ordered Cd0.75Zn0.25S0.75Te0.25 (P3m1) by Stillinger-Weber (force field) → bulk modulus 70 GPa
Mg2SnGeO6 (C2/m) by r2SCAN → ε_s 18.2
K2Li4AsSb (Pmm2) by PBEsol → m_h* (harmonic average over directions) 0.346 m₀, G_H 12.33 GPa, Hill Young's modulus E_H 30.48 GPa, Poisson's ratio (Hill) 0.236, speed of sound (longitudinal, polycrystalline) 3.757 km s⁻¹
Al2B3N4P (Imm2) by PBEsol → G_H 174.5 GPa, Hill Young's modulus E_H 420.6 GPa, Poisson's ratio (Hill) 0.205, Vickers hardness (empirical model) 26.34 GPa, speed of sound (longitudinal, polycrystalline) 11.96 km s⁻¹
C15 LaRh2 (Fd-3m) by rVV10 → cell volume per atom 19.6 Å3/atom; vs expt.: volume 18.63 Å³/atom (diffraction)
Mn2FeNi (Pmm2), at 6 GPa by LDA → DOS near E_F (about ±0.2 eV) 1.105 states/eV per atom, average Fermi velocity 2.327 10⁵ m/s
La2SSeH2 (P-3m1), at the lattice parameters of Y2SSeH2 by r2SCAN → ε_s 11.7
GdPd2In (Fm-3m), +2% biaxial strain in the (001) plane by PET-OMat-S (machine-learned potential) → wavenumber of the lowest-lying optical phonon at the Brillouin zone centre (negative if imaginary) 49.59 cm-1